Formula, Space group, Theory, Result, expt.
F-43m BP(110) on P-4m2 Ga2AsP(112) [zincblende (110)], -, r2SCAN+rVV10, work of separation 1.53 J/m²; shortest distance across 2.03 Å; interface dipole 0.735 eV, -
Ba3Y4O9, R32, r2SCAN, calculated least direct gap 3.88 eV, "Ba3Y4O9 (R3): band gap = 5.59 eV (powder, diffuse reflectance)"